Calculated properties

| Formula | Space group | Case | Method | Result | expt. |
|---|---|---|---|---|---|
| Ba$_2$Zr$_3$S$_8$ | C2/m, monoclinic | - | HSE06 | theoretical E$_g$ (direct) 2.03 eV; bandgap calculated with spin–orbit coupling (SOC) 1.76 eV | - |
| Sc2RuZn3 | R-3m | - | r²SCAN | B$_0$ 120 GPa | - |
| Lu3Pt4 | R-3 | (41-50) surface | r²SCAN+rVV10 | γ$_{surf}$ 1.73 J/m^2 | - |
| Nb$_3$As | P4$_2$/n, tetragonal | (130) surface plane | r²SCAN+rVV10 | γ$_{surf}$ 2.30 J/m^2 | - |
| Pb$_2$Bi$_2$Se$_5$ | P$\bar{3}$m1, trigonal | orbitals: Bi Pb Se | r²SCAN+rVV10 | relative Se-p weight at the conduction band edge of the isolated layer 4 % | - |
| Pt$_2$Al | Pmma, orthorhombic | - | r²SCAN | theoretical VBM–CBM gap 0.00 eV | - |
| YZr$_5$N$_4$ | C2/m, monoclinic | - | r²SCAN | magnetic moment per atom 0.00 μB/atom | - |
| Zr$_2$Zn$_2$Al | I4/mmm, tetragonal | - | r²SCAN | density ρ 6.37 g cm⁻³; E$_{hull}$ (compound itself excluded from the hull) 91 meV/atom; E$_{coh}$ 3.94 eV atom⁻¹; total density of states (TDOS) at E$_F$ 0.51 per eV per atom | - |
| Na$_3$Fe$_5$O$_9$ | C2/c, monoclinic | - | HSE06 | theoretical VBM–CBM gap 3.66 eV | - |
| cubic KTaO$_3$ | - | - | r²SCAN (on a learned potential's structures, which DFT didn't relax again where its forces were small, with any size correction from that potential's own relaxations) | lowest energy barrier for long-range migration of interstitial Cu 1.204 eV | - |
| Na$_2$MgSn | P6$_3$/mmc, hexagonal | - | r²SCAN | cell volume per atom 27.6 A^3/atom | volume 27.85 Å³/atom (293 K, diffraction) |
| AgAl$_5$S$_8$ | F$\bar{4}$3m, cubic | - | r²SCAN | ΔH$_f$ -1.12 eV atom⁻¹ | - |
| α-GdB$_3$O$_6$ | - | (10$\bar{1}$) surface plane | r²SCAN | IP 6.74 eV | - |
| Pd$_7$Te | Fm$\bar{3}$m, cubic | (111) surface plane | r²SCAN | γ$_{surf}$ 1.16 J/m^2 | - |
| Zr$_3$CP | Cmcm, orthorhombic | - | r²SCAN | surface energy γ of the lowest-energy face in its most stable termination 1.77 J/m^2; work function ϕ of the energetically favoured termination of the easiest-to-form crystal face 3.60 eV | - |
| ZnBiSb | C2/m | - | r²SCAN+rVV10 | ΔH$_f$ 0.18 eV atom⁻¹ | - |
| ZrSi$_2$O$_6$ | C2/c, monoclinic | - | DD-RSH-CAM with spin-orbit coupling | theoretical smallest vertical gap relative to the band gap E$_g$, both from DD-RSH-CAM 0.11 eV | - |
| defect chalcopyrite CdAl$_2$Te$_4$ | I$\bar{4}$, tetragonal | (100) surface plane | r²SCAN | γ$_{surf}$ 0.42 J/m^2 | - |
| NdPt3Al2 | P6/mmm | neutral Pt vacancy | r²SCAN with the RPA's correction | Pt vacancy formation energy with RPA correction 2.66 eV | - |
| BaGe$_4$O$_9$ | P321, trigonal | vanadium dopant on a Ge site | r²SCAN, against HSE06's band edges | donor ionisation energy (E$_C$ − E$_D$) 2.24 eV; E$_A$ − E$_V$ 4.48 eV; deepest defect energy level (above the VBM or below the CBM, whichever is closer) 2.24 eV | - |
| Zr3TaN4 | Pm-3m | - | r²SCAN | cell volume per atom 11.7 A^3/atom | - |
| SrLa$_8$Sc$_7$O$_{24}$ | P$\bar{1}$, triclinic | - | HSE06 | cell volume per atom 13.7 A^3/atom | - |
| La$_6$GaSi$_2$ | Immm, orthorhombic | - | r²SCAN+rVV10 | cell volume per atom 29.8 A^3/atom | - |
| Ba$_6$Lu$_2$W$_3$O$_{18}$ | R$\bar{3}$m, rhombohedral | - | HSE06 | theoretical VBM–CBM gap 4.22 eV | - |